Computed values

| Compound | Space group | System | Theory | Remark | Result | measured |
|---|---|---|---|---|---|---|
| AgCu2PSe4(100) surface | I-42m | thickness t = 11.4 Å | DFT (LDA) | doubtful: it includes the strain energy of another functional's geometry | γ_surf 0.6 J m-2 | - |
| Mn2CoGa | F-43m | Ge_{Co}, 1 in every 8 substituted | r2SCAN+rVV10 | - | density of states within about 0.4 eV of the Fermi energy 0.420 states/eV per atom; spin polarisation near the Fermi level -17.19 %; net magnetic moment of the simulation cell (spin only) 68.55 μ_B; largest single-site spin moment (m_max) 3.864 μ_B | - |
| NbCo2Cu(110) surface | Fm-3m | thickness t = 10.2 Å | hybrid DFT (HSE06) | - | calculated Eg 0.0 eV | - |
| YbHg2 | P6/mmm | La_{Yb}, 1 in every 12 substituted | DFT (r2SCAN) | - | unit-cell edge length a 4.914 Å; lattice parameter c 3.518 Å; ⟨d⟩ from the doped site to its 14 NNs 3.394 Å; atomic volume change ΔΩ/Ω0 0.921 % | - |
| V5Cr4Zn | P4/mmm | (101) surface, 8.6 Å film | DFT (r2SCAN) | - | density of states within about 0.2 eV of the Fermi energy 1.013 states/eV per atom | - |
| AgCu(001) surface | P21/m | thickness t = 6.0 Å | GAM | - | density of states within about 0.2 eV of the Fermi energy 0.258 states/eV per atom | - |
| MnCu2Ga | Fm-3m | - | DFT (PBEsol) | - | formation energy 0.0 eV per atom | - |
| Ru6ZnSi5 | C2/m | V_{Si}⁰ (site 2 of 3), relative to the pure elements, supercell of 24 atoms | PET-MAD-S 1.6 (machine-learned potential) | - | defect formation enthalpy ΔHf 3.1 eV | - |
| Rh2CoAl4 | P4/mmm | Ir substituting for Rh (site 1 of 2), 1 in 8 | DFT (r2SCAN) | - | density of states within about 0.4 eV of the Fermi energy 0.419 states/eV per atom | - |
| TaNb6Mo2(001) surface | C2/m | thickness t = 9.2 Å | hybrid DFT (HSE06) | - | calculated Eg 0.0 eV | - |
| Zr5Sb3Se | P63/mcm | - | DFT (LDA) | - | density of states within about 0.4 eV of the Fermi energy 0.604 states/eV per atom | - |
| LaYAuSi3 | Fmmm | - | r2SCAN+D3(BJ)-ATM+SOC | - | density of states within about 0.4 eV of the Fermi energy 0.322 states/eV per atom | - |
| stannite-type copper cadmium tin selenide | - | - | hybrid DFT (HSE06) | doubtful | calculated largest eigenvalue gap in the neighborhood of the Fermi level 0.681 eV | band gap = 0.96 eV |
| IrCoNi4Al6 | Fmm2 | - | hybrid DFT (HSE06) | - | density of states within about 0.4 eV of the Fermi energy 0.308 states/eV per atom | - |
| NbCu2(10-10) surface | P6/mmm | thickness t = 11.0 Å | DFT (r2SCAN) | - | E_vac − EF 5.1 eV | - |
| LiGeBiTe3(11-20) surface | P3m1 | thickness t = 8.5 Å | PET-OMat-S (machine-learned potential) | - | γ_surf 0.2 J m-2 | - |
| ZrPtSe2Te2 | P-3m1 | V_{Te}⁰, calculated in a cell of 24 atoms | r2SCAN+D3(BJ) | - | density of states within about 0.4 eV of the Fermi energy 0.343 states/eV per atom | - |
| ZrSnSe4 | P21/m | freestanding sheet, number of layers: 1 | DFT (LDA) | - | E_vac − E_CBM 5.4 eV | - |
| La2CuZn4Al3 | P-4m2 | Cd_{Al} (4-fold site), 16.7% Cd substitution | DFT (r2SCAN) | doubtful | lattice parameter c 10.45 Å | - |
| Sr3Ga3N5 | P-1 | V_{Ga}⁰ (site 1 of 3), calculated in a cell of 44 atoms | DFT (PBEsol) | doubtful: the moment doesn't fit the electron count, so bands are partly filled on this k-mesh | net magnetic moment of the simulation cell (spin only) 2.856 μ_B; largest single-site spin moment (m_max) 0.523 μ_B | - |
| La6Co2Ni | P-31m | - | DFT (PBEsol) | - | lowest zone-center optical phonon frequency (negative if imaginary) 44.83 cm-1 | - |
| Sc3NiC4 | Immm | (100) surface, 3.4 Å film | DFT (PBEsol) | - | calculated Eg 0.0 eV | bulk Sc3NiC4 (Immm): band gap = 0 eV (a metal, no gap) |
| TiV5(100) surface | Cmmm | thickness t = 8.6 Å | r2SCAN+D3(BJ) | - | γ_surf 3.0 J m-2 | - |
| TaRuPtPd | Pmmm | neutral Pd vacancy, 32-atom cell, from the pure elements | DFT (PBEsol) | - | defect formation enthalpy ΔHf 2.6 eV | - |